Simulation summary

We ran r2SCAN on Al3BP4 (P-43m) and found that its V/N is 18.2 A^3/atom. When ZrHfN2 (P4/mmm) is calculated with PBEsol, the V/N is 11.6 A^3/atom. When CaHfS3 (R32) is calculated with WC, the V/N is 22.9 A^3/atom. We ran LDA on B11 AgZr (P4/nmm, #129) and found that its V/N is 18.9 A^3/atom. Measurements on it find a volume of 19.85 Å³/atom (diffraction). When orthorhombic Al2GaP3 (Imm2, #44) is calculated with PW91, the V/N is 21.0 A^3/atom. We ran PBEsol on rhombohedral Bi (R-3m) and found that its V/N is 34.8 A^3/atom. When it is measured, the volume is 35.38 Å³/atom (diffraction). When GaAlO3 (R3) is calculated with PBEsol, the V/N is 9.5 A^3/atom. When monoclinic InAl2Sc3N6 (Cm, #8) is calculated with r2SCAN, the V/N is 10.7 A^3/atom. We ran PBEsol on Heusler Pd2LiGe (Fm-3m, #225) and found that its V/N is 13.5 A^3/atom. We ran MACE-MPA-0 (machine-learned potential) on monoclinic Ge2BiSbTe5 (Cm, #8) and found that its V/N is 33.2 A^3/atom. We ran MACE-MPA-0 (machine-learned potential) on orthorhombic ordered Hf0.5Zr0.5O2 (Pmmn, #59) and found that its V/N is 11.5 A^3/atom. When monoclinic Ta2ScLaO8 (Cm, #8) is calculated with MACE-MPA-0 (machine-learned potential), the V/N is 13.9 A^3/atom. When zinc blende CdSe (F-43m, #216) is calculated with PBEsol, the V/N is 28.2 A^3/atom. Experimentally, CdSe (P63mc) has a volume of 28.05 Å³/atom (diffraction). We ran LDA on monoclinic ordered Mg0.5Zn0.5Cl2 (C2/m, #12) and found that its V/N is 20.5 A^3/atom. We ran r2SCAN on rhombohedral In5P2AsSb2 (R3m, #160) and found that its V/N is 30.0 A^3/atom. We ran MACE-MPA-0+D3(BJ) (machine-learned potential) on rhombohedral ZrHfN2Cl2 (R3m, #160) and found that its V/N is 17.3 A^3/atom. When CdZn3O4 (Pm) is calculated with MACE-MPA-0 (machine-learned potential), the V/N is 13.4 A^3/atom. When trigonal Al3InSc2N6 (P31m, #157) is calculated with optB88-vdW, the V/N is 12.9 A^3/atom. When orthorhombic LiNaH4N2 (Fdd2, #43) is calculated with revPBE+D3(BJ), the V/N is 8.6 A^3/atom. We ran PBEsol on InGaPAs (Pm) and found that its V/N is 23.9 A^3/atom. We ran revPBE on In2SbAs (P-4m2) and found that its V/N is 33.8 A^3/atom. When rhombohedral ordered InP0.5Sb0.5 (R3m, #160) is calculated with PET-OMat-S (machine-learned potential), the V/N is 31.4 A^3/atom. When orthorhombic tridymite (SiO2) (C2221, #20) is calculated with non-SCC DFTB (tight binding), the V/N is 13.9 A^3/atom. Measurements on it find a volume of 15.08 Å³/atom (diffraction). When monoclinic ZnPbO2 (P21/m, #11) is calculated with MACE-MPA-0+D3(BJ) (machine-learned potential), the V/N is 16.6 A^3/atom.